Experiment gives Cr2GeC (P63/mmc) a shear modulus of 80 GPa (ultrasound), a Young's modulus of 245 GPa and a Poisson's ratio of 0.29 (211 MAX phase). At the B3LYP level, chromium germanium carbide MAX phase shows a modulus of elasticity in shear (isotropic) of 84.1 GPa, a tensile modulus (isotropic) of 209 GPa, a Poisson coefficient ν in the isotropic approximation of 0.240, a second-order elastic constant C11 of 262 GPa, a second-order elastic constant C12 of 106 GPa and a second-order elastic constant C13 of 61.5 GPa.

According to B3LYP, wurtzite copper hydride has a modulus of elasticity in shear (isotropic) of 34.6 GPa, a tensile modulus (isotropic) of 91.9 GPa, a Poisson coefficient ν in the isotropic approximation of 0.328, a second-order elastic constant C11 of 135 GPa, a second-order elastic constant C12 of 67.2 GPa and a second-order elastic constant C13 of 65.3 GPa.

At the revPBE level, β-HfB2O5 shows a modulus of elasticity in shear (isotropic) of 127 GPa, a tensile modulus (isotropic) of 317 GPa, a Poisson coefficient ν in the isotropic approximation of 0.246, a second-order elastic constant C11 of 368 GPa, a second-order elastic constant C12 of 124 GPa and a second-order elastic constant C13 of 90.7 GPa.

At the revPBE+D3 level, Na3Li(SO4)2·6H2O (R3c) shows a modulus of elasticity in shear (isotropic) of 15.7 GPa, a tensile modulus (isotropic) of 40.5 GPa, a Poisson coefficient ν in the isotropic approximation of 0.285, a second-order elastic constant C11 of 53.8 GPa, a second-order elastic constant C12 of 20.9 GPa and a second-order elastic constant C13 of 19.4 GPa.

According to rev-vdW-DF2, orthorhombic cobalt monophosphide has a modulus of elasticity in shear (isotropic) of 112 GPa, a tensile modulus (isotropic) of 283 GPa, a Poisson coefficient ν in the isotropic approximation of 0.263, a second-order elastic constant C11 of 355 GPa, a second-order elastic constant C12 of 140 GPa and a second-order elastic constant C13 of 122 GPa.

As measured, Ca3Cr2Si3O12 (Ia-3d) has a shear modulus of 92 GPa (uvarovite garnet), a C11 of 304 GPa (uvarovite, garnet, single crystal, 298 K) and a C12 of 91 GPa (uvarovite, garnet, single crystal, 298 K). According to r²SCAN+rVV10, Ca3Cr2Si3O12 (Ia-3d) has a modulus of elasticity in shear (isotropic) of 96.8 GPa, a tensile modulus (isotropic) of 243 GPa, a Poisson coefficient ν in the isotropic approximation of 0.256, a second-order elastic constant C11 of 318 GPa, a second-order elastic constant C12 of 90.2 GPa and a second-order elastic constant C13 of 90.2 GPa.

In experiments on NaAl11O17 (P63/mmc), the Young's modulus is 210 GPa (β-Al2O3), the Poisson's ratio is 0.25 (beta alumina, ceramic, nominal composition), the C11 is 338 GPa (beta alumina, single crystal, inelastic neutron scattering) and the C12 is 143 GPa (beta alumina, single crystal, inelastic neutron scattering). According to PBE0, β-alumina (NaAl11O17) has a modulus of elasticity in shear (isotropic) of 75.1 GPa, a tensile modulus (isotropic) of 196 GPa, a Poisson coefficient ν in the isotropic approximation of 0.304, a second-order elastic constant C11 of 346 GPa, a second-order elastic constant C12 of 136 GPa and a second-order elastic constant C13 of 70.2 GPa.

When Eu (bcc, Im-3m) is measured, the shear modulus is 7.9 GPa (300 K), the Young's modulus is 18.2 GPa and the Poisson's ratio is 0.167. At the HSEsol level, europium (Eu) (Im-3m) shows a modulus of elasticity in shear (isotropic) of 9.81 GPa, a tensile modulus (isotropic) of 23.6 GPa and a Poisson coefficient ν in the isotropic approximation of 0.203.